Calculations on rock-salt ZrN (-0.75% [001] uniaxial strain) with LDA yield a D(E) averaged from about 0.2 eV below to about 0.2 eV above E_F of 0.324 states/eV per atom and an average Fermi velocity of 10.37 10⁵ m/s.

Calculations on FeK2S2O6 in C2/m with r²SCAN yield a maximum atom-resolved spin moment of 3.670 μB.

Calculations on Mg2EuSb2 in P-3m1 (at 6 GPa) with PBE yield a volume of 26.3 Å³/atom. In experiments on Mg2EuSb2 (P-3m1) at ambient pressure, the volume is 29.49 Å³/atom (diffraction).

Calculations on Al2TiScO6 in P-3m1 with PBEsol yield a crystallographic density D_x of 3.992 g/cm3, a ⟨d_NN⟩ of 1.905 Å, a cell length a of 3.158 Å, a unit-cell parameter c of 11.69 Å and an average of the 6 shortest interatomic distances from the Ti site of 2.088 Å.

With HSE06, we obtain for PTaO4 in Cmmm (remark: doubtful: the step to a band edge, which was taken from another method's bands, may not hold here) a theoretical VBM–CBM gap of 0.00 eV.

Calculations on Mn2Cu3Sb4 in P6_3/mmc with PBE yield a maximum atom-resolved spin moment of 2.850 μB.

With PBEsol, we obtain for NbFeBa2O6 in P4/mmm ((110)-plane biaxial strain: -3%) (remark: not the ground state) a cell length a of 3.972 Å, a unit-cell parameter c of 8.013 Å, a crystallographic density D_x of 6.829 g/cm3, a ⟨d_NN⟩ of 2.120 Å, a shortest O nearest-neighbour distance of 1.949 Å and a distance from O to its farthest first-shell neighbor of 2.058 Å.

With PBEsol, we obtain for double perovskite WCrSr2O6 a volume of 11.8 Å³/atom.

Calculations on a sheet of PdTiMoSe6 (+2.4% biaxial strain in its plane) with r²SCAN (remark: doubtful) yield an E_vac − E_F of 5.64 eV.

Calculations on orthorhombic SiSe2 in Ibam (+1.5% biaxial strain in the (100) plane) with LDA (remark: doubtful: it relaxed to a cell whose proportions differ from the given one's by over 8%) yield a hole effective mass (harmonic mean over directions) of 1.009 m0, an E_strain of 2.619 meV per atom and an average of the two in-plane principal stresses (tension taken as positive) of 1.071 GPa.

With SCAN, we obtain for ordered Mg0.5Zn0.5O in R-3m ((0001)-plane biaxial strain: +0.8%) a theoretical minimum vertical band gap of 3.576 eV. Experiment gives Mg0.5Zn0.5O (alloy, P63mc) a band gap of 4.5 eV (film).

With LDA, we obtain for Pd3PbTe4 in Pmmm a D(E) averaged from about 0.2 eV below to about 0.2 eV above E_F of 0.344 states/eV per atom.

Calculations on ordered Hf0.5Zr0.5O2 in C2/m with PBE yield an electron effective mass m* of 2.78 m0.

With PBE+U, we obtain for MnCuO3 in R-3 a maximum atom-resolved spin moment of 3.370 μB.

Calculations on MnSrSi2 in I4/mmm (at 4 GPa) with PBE yield a magnetic moment per atom of 0.50 μ_B/atom.

Calculations on ZnCdMg2S4 in Pm with PBEsol (remark: without LO-TO splitting) yield a highest-frequency Γ mode without LO–TO splitting of 360 cm^-1.

Calculations on HgS in P6_3mc (initial space group P63mc, form 2) with PET-OMat-S (machine-learned potential) yield a volume of 27.0 Å³/atom. In the lab, HgS (F-43m) shows a volume of 25.05 Å³/atom (diffraction).

Calculations on ZrAl2BaO6 in Imm2 with r²SCAN yield a hole effective mass (harmonic mean over directions) of 1.305 m0.

With r²SCAN, we obtain for ZrTi2Mo2N5 in C2/m a D(E) averaged from about 0.2 eV below to about 0.2 eV above E_F of 0.432 states/eV per atom.

With PBE, we obtain for VSiCSn in P3m1 a volume of 18.3 Å³/atom.

Calculations on berlinite (AlPO4) ((11-20)-plane biaxial strain: -0.8%) with r²SCAN yield an E_strain of 0.768 meV per atom and an average of the two in-plane principal stresses (tension taken as positive) of -0.706 GPa.

With r²SCAN, we obtain for PdCoFe2 in P2/m (remark: doubtful: it includes the strain energy of another functional's geometry) an E_form of 0.02 eV atom⁻¹.

Calculations on MoHfN2 in P-6m2 ((10-10)-plane biaxial strain: +0.8%) with PBE yield a theoretical VBM–CBM gap of 0.00 eV.

With PBEsol, we obtain for Sn2LaKO6 in Amm2 (at the lattice parameters of KLaTi2O6) (remark: without LO-TO splitting) a highest-frequency Γ mode without LO–TO splitting of 963 cm^-1.

With BLYP, we obtain for gamma-Si3N4 in Fd-3m (remark: doubtful: it includes the strain energy of another functional's geometry) a total energy with respect to the P63/m structure of 271.5 meV per atom.

Calculations on ordered Si0.5Ge0.5 in P6_3/mmc with LDA yield an E_form of 0.29 eV atom⁻¹.

Calculations on AlCuAgPt in Pmmm (-1% [010] uniaxial strain) with r²SCAN yield a D(E) averaged from about 0.2 eV below to about 0.2 eV above E_F of 0.350 states/eV per atom, an average Fermi velocity of 7.687 10⁵ m/s, an E_strain of 0.328 meV per atom and a uniaxial tensile stress (negative in compression) of -0.468 GPa.

Calculations on InPt4La in F-43m ((001)-plane biaxial strain: +0.5%) with PBEsol yield a D(E) averaged from about 0.2 eV below to about 0.2 eV above E_F of 0.472 states/eV per atom, an E_strain of 0.594 meV per atom and an average of the two in-plane principal stresses (tension taken as positive) of 1.016 GPa.

Calculations on AlGa5As6 in Cm ((001)-plane biaxial strain: -1%) with r²SCAN yield a cell length a of 14.73 Å, a unit-cell edge length b of 3.958 Å, a unit-cell parameter c of 9.614 Å, a crystallographic density D_x of 5.081 g/cm3, a ⟨d_NN⟩ of 2.439 Å and a shortest Ga nearest-neighbour distance of 2.436 Å.

Calculations on Mn6ScP4 in P-6m2 with PBE yield a cell length a of 6.832 Å and a unit-cell parameter c of 3.324 Å.

With revPBE, we obtain for NbV3Li2O8 in R-3m a D(E) averaged from about 0.4 eV below to about 0.4 eV above E_F of 0.472 states/eV per atom, a spin polarization near the Fermi level of 75.04 % and a maximum atom-resolved spin moment of 1.694 μB.

With PBEsol, we obtain for AuPd3 in Pm-3m (at the lattice parameters of Cu3Au) (remark: doubtful) a D(E) averaged from about 0.2 eV below to about 0.2 eV above E_F of 1.086 states/eV per atom.